Calculations on Zn2Si2AsP3 (C2) with G0W0 with spin-orbit coupling yield a calculated E_gap of 2.03 eV.
Calculations on orthorhombic intermetallic CaAgIn4 (Cmcm, no. 63) with revTPSS yield a calculated E_gap of 0.00 eV.
Calculations on FeIn8(PF6)7F6 (P1) with PBE0 yield a calculated E_gap of 4.35 eV.
Calculations on orthorhombic Sb3AsS6 (Pmc2_1, no. 26) with r2SCAN+rVV10 yield a calculated E_gap of 1.04 eV.
With r2SCAN+rVV10, we obtain for tetragonal Zr2Ca2O5Cl2 (I4/mmm, no. 139) a calculated E_gap of 4.50 eV.
With LDA, we obtain for triclinic scandium indium vanadium sulfide (Sc15In16VS48) (P1, no. 1) a calculated E_gap of 0.08 eV.
Calculations on triclinic barium copper ruthenium oxide (Ba12CuRu3O28) (P1, no. 1) with r2SCAN yield a calculated E_gap of 0.00 eV.
With HSE06, we obtain for orthorhombic Ag2BaSiS4 (I222, no. 23) a calculated E_gap of 1.97 eV. In the lab, Ag2BaSiS4 (I-42m) shows a band gap of 2.2 eV (powder, diffuse reflectance).
With r2SCAN, we obtain for orthorhombic strontium praseodymium copper selenide (SrPrCuSe3) (Pnma, no. 62) (remark: 4f levels left out) a calculated E_gap of 1.27 eV.
Calculations on orthorhombic sodium niobium oxide (NaNb3O8) (Ibam, no. 72) with HSE06 yield a calculated E_gap of 3.79 eV.
With r2SCAN+rVV10, we obtain for tetragonal magnesium cadmium zinc sulfide (MgCdZn2S4) (I-42m, no. 121) a calculated E_gap of 2.60 eV.
Calculations on Hg3SbO4(BO3) (Pna21) with DD-r2SCANH with spin-orbit coupling yield a calculated E_gap of 2.48 eV.